r2SCAN+rVV10 predicts that LiRbS2Zn [I-4m2] has a mean atomic volume of 21.2 Å³ per atom.
r2SCAN+rVV10 gives LiNbO3-type lithium tantalate a mean atomic volume of 10.4 Å³ per atom. As measured, it has a volume of 10.57 Å³/atom (293 K, diffraction).
r2SCAN+rVV10 gives Cs2HgAsBr6 [Fm-3m] a mean atomic volume of 33.9 Å³ per atom.
r2SCAN meta-GGA gives Pd5Se8 [F-43m] a mean atomic volume of 22.2 Å³ per atom.